First-principles data

- BaCaCd4Sb4 (P2/m, monoclinic), +4.5% uniaxial deformation along [010]: DFT-PBE maximum first-shell Ca–neighbour separation r_max 3.392 angstrom, strain averaged over the two transverse directions -1.213 %
- Sr2Cu3InO7 (Pmmm, orthorhombic): DFT-r2SCAN theoretical energy band gap 0.00 eV
- In6P2NAs3 (P31m, trigonal): DFT-PBE average volume per atom 25.8 Å^3/atom
- SiC7 (P-43m), +2% biaxial strain in the (001) plane, other dimensions held: DFT-PBE average nearest-neighbor distance 1.654 angstrom, smallest first-neighbour distance of silicon 1.784 angstrom, maximum first-shell Si–neighbour separation r_max 1.784 angstrom
- CoPt3Al6 (P3m1, trigonal): DFT-PBEsol average volume per atom 15.2 Å^3/atom
- ReSTe (F-43m): optB88-vdW (remark: doubtful: the gap is so narrow that the bands may be crossed or inverted) theoretical minimum direct band gap 0.677 eV
- TaWMo2 (Cmm2, orthorhombic): DFT-PBEsol lowest optical phonon frequency at Γ (imaginary shown as negative) 101.8 cm⁻¹
- aluminum tantalate (C2/m, monoclinic), (001) in-plane biaxial strain of -2%: SevenNet-0 (machine-learned potential) average volume per atom 11.8 Å^3/atom [experimental value: unstrained AlTaO4 (C2/m): volume 11.73 Å³/atom (diffraction)]
- InSb3Te6 (R3m, rhombohedral): DFT (LDA) E_f -0.16 eV/atom
- MoSeTe (P-6m2, hexagonal): r2SCAN+rVV10 theoretical minimum direct band gap 0.607 eV
- Tb4FeGa6Ge6 (Im-3m, cubic): DFT-PBE E_f -0.48 eV/atom
- PtNiSi2 (Pmc2_1, orthorhombic): DFT-r2SCAN average volume per atom 13.5 Å^3/atom
- HfZr2TiO8 (I-42m, tetragonal), +0.5% uniaxial deformation along [110]: DFT-r2SCAN lattice parameter a 5.030 angstrom, c lattice constant 10.40 angstrom, calculated density 6.771 g/cm^3, average nearest-neighbor distance 1.981 angstrom, smallest first-neighbour distance of titanium 1.851 angstrom, maximum first-shell Ti–neighbour separation r_max 1.863 angstrom
- TiSe2, sheet: DFT (LDA) workfunction 5.53 eV
- δ-gallium selenide, +0.5% uniaxial deformation along [11-20]: r2SCAN+D3(BJ) average volume per atom 24.5 Å^3/atom [experimental value: unstrained GaSe (P63mc): volume 24.41 Å³/atom (diffraction)]
- Mg2SnSiO6 (R3, rhombohedral): DFT-PBEsol E_f -2.46 eV/atom
- Mo3ReS5Se3 (P3m1), +1.6% biaxial strain in the (0001) plane: PBE+D3(BJ) lattice parameter a 3.263 angstrom, c lattice constant 24.24 angstrom, calculated density 6.472 g/cm^3, average nearest-neighbor distance 2.439 angstrom, smallest first-neighbour distance of sulfur 2.391 angstrom, maximum first-shell S–neighbour separation r_max 2.416 angstrom
- hcp Mg (P63/mmc): vdW-DF2 bulk modulus K 35 GPa [experimental value: bulk modulus 35.6 GPa (isothermal)]
- Fe2PCl (P4mm, tetragonal), under uniaxial strain of +2% in the [110] direction, other dimensions fixed: rev-vdW-DF2 average nearest-neighbor distance 2.314 angstrom, smallest first-neighbour distance of phosphorus 2.283 angstrom, maximum first-shell P–neighbour separation r_max 2.283 angstrom
- TaVNbCN2 (Amm2, orthorhombic), (010)-plane biaxial strain: +3%, cell clamped out of plane: DFT-r2SCAN average nearest-neighbor distance 2.091 angstrom, smallest first-neighbour distance of tantalum 2.198 angstrom, maximum first-shell Ta–neighbour separation r_max 2.218 angstrom
- AsTe (Fm-3m, cubic): DFT-PBE bulk modulus K 64 GPa
- Co2CuPtAl4 (P1), +1.6% uniaxial strain along [001]: PET-OMAD-S (machine-learned potential) average volume per atom 12.8 Å^3/atom
- Pd4GeSi3 (Pm, monoclinic): PET-OMat-S (machine-learned potential) lowest optical phonon frequency at Γ (imaginary shown as negative) 81.23 cm⁻¹
- Ag2CuNbO4 (P-6m2): MACE-MPA-0 (machine-learned potential) E_f -1.05 eV/atom
- Pb2Sn2TeSSe2 (P4/mmm, tetragonal), (100) in-plane biaxial strain of -0.75%: PET-OMat-S (machine-learned potential) average volume per atom 29.4 Å^3/atom
- TiMo6 (Fmmm, orthorhombic), (010) in-plane biaxial strain of -2.4%: LDA (VWN) density of electronic states g(E) within roughly 0.2 eV on either side of the Fermi level 0.685 states/eV per atom
- Sn2Ge3SiN8 (Pm, monoclinic), (001)-plane biaxial strain: +2%, cell clamped out of plane: DFT-PBE electron effective mass 0.19 m₀
- K2Hg3Ge2S8 (C2), +3% uniaxial strain along [100]: DFT-PBEsol theoretical energy band gap 1.42 eV [experimental value: unstrained K2Hg3Ge2S8 (C2): band gap 2.7 eV]
- copper, under uniaxial strain of +2.4% in the [111] direction, other dimensions fixed: DFT-PBE theoretical energy band gap 0.00 eV [experimental value: unstrained Cu (Fm-3m): band gap 0 eV (a metal, no gap)]
- In2ClI (Amm2, orthorhombic), -1.5% uniaxial deformation along [010]: HSE06@PBE theoretical minimum direct band gap 1.703 eV
- Hf3TiO8 (I-42m, tetragonal), -2.4% uniaxial deformation along [110]: DFT-PBE average volume per atom 11.0 Å^3/atom
- TiNiSi2 (P4/mmm, tetragonal), +1.6% uniaxial deformation along [001]: PET-MAD-S 1.6 (machine-learned potential) E_strain 2.150 meV per atom, longitudinal stress in uniaxial tension (+) or compression (−) 3.505 GPa